Calculated properties

## Ag2HgSnSTe3 in Cm
PET-OMAD-S (machine-learned potential) results
cell volume per atom: 30.4 Å³/atom

## PtB₃ (platinum boride) in P-6m2, hexagonal
MS-B86bl results
cell volume per atom: 8.8 Å³/atom

## Ta₆As₅P in P-62m, hexagonal
WC results
cell volume per atom: 16.9 Å³/atom

## Zn₅S₂Se₂Te in I-4m2, tetragonal
GGA-PBEsol results
cell volume per atom: 22.1 Å³/atom

## Cu-Au-In compound CuAuIn₄ in P4/mmm, tetragonal
PET-OMat-S (machine-learned potential) results
cell volume per atom: 23.2 Å³/atom

## Al2B3N4As in Imm2
r²SCAN results
cell volume per atom: 9.1 Å³/atom

## LiCuZnSnS₂Se₂ in P1, triclinic
MACE-MPA-0 (machine-learned potential) results
cell volume per atom: 22.7 Å³/atom

## Mg₆AlGe (magnesium aluminum germanide) in P4/mmm, tetragonal
LAK results
cell volume per atom: 20.1 Å³/atom

## Si₅C in Imm2, orthorhombic, at 3 GPa
LDA results
cell volume per atom: 15.6 Å³/atom

## Nb₄C₂SeSTe₂ in Cm, monoclinic
vdW-DF2 results
cell volume per atom: 20.1 Å³/atom

## MgCu₂SnTe₃Se in Cm, monoclinic
HSE06 results
cell volume per atom: 28.6 Å³/atom

## RbIO₃ in R3m, rhombohedral
PET-OMat-S (machine-learned potential) results
cell volume per atom: 19.8 Å³/atom
measured: RbIO3 (Pm-3m): volume = 18.47 Å³/atom (diffraction)